Calculated properties

Ti2Cr3Si [P63/mmc, #194]
functional: r²SCAN
formation energy: -0.22 eV per atom

TlGa15Ge8S8 [C2, #5]
functional: r2SCANh
calculated band gap: 1.54 eV

AuGe32Si31 [P-43m, #215]
functional: r²SCAN
volume: 21.4 Å³ per atom

thallium tungstate [P-3m1, #164], (0001) face
functional: r²SCAN
surface energy: 0.09 J/m²

ordered Sb2Se2.625S0.375 [P-1, #2], arsenic-on-sulfur substitution
functional: the study of a defect (r2SCAN+rVV10, against HSE06's band edges)
defect's formation energy in mid-gap, under the growth that favours it: 0.46 eV

AgMg2AlSe4 [I-42m, #121]
functional: NEVPT2
energy of Co²⁺'s ⁴T1(F) band: 0.743 eV
energy of Co²⁺'s ⁴T1(P) band: 2.30 eV

Sc3As2 [Pnma, #62]
functional: a learned potential, on slabs that it relaxed and DFT didn't
mean surface energy of the equilibrium shape, from slabs that a learned potential relaxed and DFT didn't: 1.34 J/m²
share of the equilibrium shape on its main form of face, from slabs that a learned potential relaxed and DFT didn't: 24 %
flatness of the equilibrium shape, from slabs that a learned potential relaxed and DFT didn't: 1.08
elongation of the equilibrium shape, from slabs that a learned potential relaxed and DFT didn't: 1.03
sphericity of the equilibrium shape, from slabs that a learned potential relaxed and DFT didn't: 0.95

La2ZnSb4 [P-4m2]
functional: r²SCAN
volume: 28.9 Å³ per atom

Cu12RuO4(PO4)3 [Cm, #8]
functional: r²SCAN
formation energy: -1.09 eV per atom

Hf2Al3C4 [P63/mmc], interstitial F
functional: GGA-PBEsol
binding energy of one added F atom: 1.29 eV
volume that one added F atom takes up: 7.1 Å³
change of the cell's net moment with one F atom added: 0.00 μB

Sc6Pt5Ag [Immm, #71], (015) face
functional: r²SCAN
work function: 3.34 eV

Ba2MgTeO6 [Fm-3m, #225], (210) face
functional: r2SCAN+rVV10
surface energy: 1.51 J/m²

LiNiSbO4 [Imma, #74]
functional: r2SCAN+U
density: 5.33 g/cm³
energy above competing phases: 6 meV/atom

Ga2AlN3 [Cmc21, #36]
functional: G0W0@r2SCAN (with r2SCAN's spin-orbit coupling added)
calculated least direct gap by G0W0 with spin-orbit coupling: 4.46 eV
calculated excess of the least direct gap over the band gap by G0W0 with spin-orbit coupling: 0.00 eV

Ca2RhIrO6 [P21/c, #14]
functional: r²SCAN
largest atomic moment: 0.68 μB
magnetisation: 0.21 T
size of the spin polarisation at Fermi level: 100 %
lead of parallel spins over the best other order: 18 meV per magnetic atom

Ag2SnSeS2 [Cmc21, #36]
functional: a fit to the RPA's screening (on r2SCAN's bands)
inverse range of the screening: 1.21 Å⁻¹

NaCaFeReO6 [P21]
functional: r²SCAN
volume: 11.2 Å³ per atom

Fe6AlSi [P4/mmm, #123]
functional: r²SCAN
volume: 11.7 Å³ per atom

ZnCrP2O7 [P-1, #2]
functional: HSE
calculated least direct gap: 4.35 eV
density: 3.91 g/cm³
energy above competing phases: 26 meV/atom

antiperovskite Ca3TlN
functional: r2SCANh
net magnetic moment: 0.00 μB per atom

LiReO2F4 [P-421m, #113]
functional: r2SCAN+rVV10
volume: 11.8 Å³ per atom

MnIrO4 [Cmmm, #65], (310) face
functional: r²SCAN
surface energy: 1.51 J/m²

Ca2FeRuSi2 [P-4m2]
functional: r2SCAN+rVV10
largest atomic moment: 2.25 μB
magnetisation: 0.00 T
size of the spin polarisation at Fermi level: 0.00 %
lead of parallel spins over the best other order: -83 meV per magnetic atom

Zn2Si2As3P [C2, #5], neutral zinc vacancy, Zn-rich chemical potentials
functional: r2SCAN+rVV10
formation energy: 2.70 eV

larnite (dicalcium silicate)
functional: r²SCAN
shear modulus: 56 GPa
Young's modulus: 144 GPa
measured: Ca2SiO4 (phase not stated): Young's modulus 140 GPa

CaCuSeF [P4/nmm, #129]
functional: r²SCAN
formation energy: -2.22 eV per atom

CaAs2P [P-1, #2]
functional: r²SCAN
volume: 22.4 Å³ per atom

Sc3Ir4Zn [P4/mmm], (110) surface
functional: r²SCAN
surface energy: 2.06 J/m²

Mg7HgZn8Si16As32 [I-4], gap: own, wavelength: 589, thickness: 500
functional: r²SCAN
calculated height of the onset of absorption above the band gap: 0.27 eV
calculated Kane energy of the transition across the least direct gap: 0.00 eV
refractive index at 589 nm: 3.58
birefringence at 589 nm: 0.088

lithium magnesium nitride [Pnma, #62]
functional: r²SCAN
formation energy: -0.78 eV per atom

Cd5TeS4 [I-4m2]
functional: r²SCAN
density: 5.00 g/cm³
energy above competing phases: 24 meV/atom
cohesive energy: 2.68 eV/atom

potassium zirconate [Pnma, #62]
functional: r²SCAN
volume: 17.8 Å³ per atom
measured: volume 18.20 Å³/atom (diffraction)